First-principles data

Ag$_6$GeSO$_8$ (I4$_1$/amd, no. 141), +0.5% (001) biaxial strain by SevenNet-l3i5 (machine-learned potential) → cell volume per atom 14.7 Å³/atom; vs measured: unstrained Ag6GeSO8 (I41/amd): volume = 14.42 Å³/atom (diffraction)
GaAl$_5$P$_5$As (Pmm2, no. 25) by DFT-PBEsol → cell volume per atom 20.8 Å³/atom
orthorhombic VLiPO$_5$ by DFT (r2SCAN) → cell volume per atom 10.4 Å³/atom
Ba4Pt2AuZn (P-6m2) by WC → cell volume per atom 35.7 Å³/atom
RhMgSr$_2$O$_6$ (R-3, no. 148) by DFT-PBEsol → cell volume per atom 12.0 Å³/atom
CeSi (Pnma) by SevenNet-l3i5 (machine-learned potential) → cell volume per atom 23.2 Å³/atom; vs measured: volume = 24.42 Å³/atom (diffraction)
Pd$_3$CoGeSi$_3$ (Pm, no. 6) by DFT (r2SCAN) → cell volume per atom 14.3 Å³/atom
lutetium scandium oxide (LuScO$_3$) (R3m, no. 160) by LAK → cell volume per atom 13.5 Å³/atom
CrK$_3$O$_8$ (I-42m, no. 121) by DFT (r2SCAN) → cell volume per atom 14.2 Å³/atom; vs measured: volume = 14.14 Å³/atom (173 K, diffraction)
AlPt$_2$Mn (Cmmm, no. 65) by DFT (LDA) (remark: not the ground state) → cell volume per atom 13.8 Å³/atom
Ta2Nb2C5 (Cm), -1.2% biaxial strain in the (001) plane by PET-OMat-S (machine-learned potential) → cell volume per atom 12.0 Å³/atom
Sb$_2$TeO$_6$ (Aea2, no. 41) by DFT (r2SCAN) → cell volume per atom 13.6 Å³/atom
Ca$_2$OSe (P4/nmm, no. 129) by DFT (r2SCAN) → cell volume per atom 20.8 Å³/atom
CoU$_2$S$_5$ (C2/c, no. 15) by PET-OMat-S (machine-learned potential) → cell volume per atom 18.7 Å³/atom
CoMg$_3$O$_4$ (Cmmm, no. 65) by MACE-MPA-0 (machine-learned potential) → cell volume per atom 9.8 Å³/atom
Hf$_2$Se$_5$S (Pm, no. 6) by rev-vdW-DF2 → cell volume per atom 22.8 Å³/atom
Co$_7$CdO$_8$ (P3m1, no. 156) by DFT (r2SCAN) (remark: not the ground state) → cell volume per atom 12.2 Å³/atom
V2CoIrSi2 (P-4m2), +1% uniaxial strain along [110] by hybrid DFT (HSE06) → cell volume per atom 14.1 Å³/atom
BaAg2Al (Cmcm) by MACE-MPA-0 (machine-learned potential) → cell volume per atom 26.9 Å³/atom
antiperovskite Ba3SnO (Pm-3m), +3.6% biaxial strain in the (110) plane by MACE-MPA-0 (machine-learned potential) → cell volume per atom 34.8 Å³/atom; vs measured: unstrained Ba3SnO (Pm-3m): volume = 32.34 Å³/atom (diffraction)
Cu2ZnSiSSe3 (Cc) by DFT-PBEsol → cell volume per atom 20.0 Å³/atom
PtTaS$_2$Se$_2$ (Pm, no. 6) by rev-vdW-DF2 → cell volume per atom 20.7 Å³/atom
Y$_2$SrS$_3$ (P-3m1, no. 164), P-3m1 atomic arrangement with 33% mixed pairs by MACE-MPA-0 (machine-learned potential) → cell volume per atom 23.1 Å³/atom
Ni$_2$Ta$_2$GeSi (Pmc2$_1$, no. 26) by DFT-PBEsol → cell volume per atom 13.5 Å³/atom
NbAg$_2$CuS$_3$Te (Cm, no. 8), Cm atomic arrangement with 67% mixed pairs by DFT-PBEsol → cell volume per atom 24.8 Å³/atom
Sn$_3$SeTe$_2$ (P-3m1, no. 164) by DFT-PBEsol → cell volume per atom 29.4 Å³/atom
Pd$_3$V (P6$_3$/mmc, no. 194) by HISS (remark: doubtful) → cell volume per atom 15.4 Å³/atom; vs measured: Pd3V (I4/mmm): volume = 14.34 Å³/atom (diffraction)
Sc2Rh4CdAl (P4/mmm) by DFT (r2SCAN) → cell volume per atom 15.5 Å³/atom
strontium dioxide (SrO$_2$) (I4/mmm, no. 139), P = 9 GPa by DFT-PBEsol → cell volume per atom 12.6 Å³/atom; vs measured: SrO2 (I4/mmm) at ambient pressure: volume = 13.76 Å³/atom (diffraction)
Sn$_4$Ge$_2$S$_3$Te$_3$ (P2/m, no. 10) by DFT (r2SCAN) → cell volume per atom 27.3 Å³/atom
Al$_{12}$MoNb$_2$ (Cm, no. 8), -0.5% uniaxial strain parallel to [010] by DFT (r2SCAN) → cell volume per atom 16.4 Å³/atom
Nb2CoCu (I4/mmm) by DFT-PBEsol → cell volume per atom 14.1 Å³/atom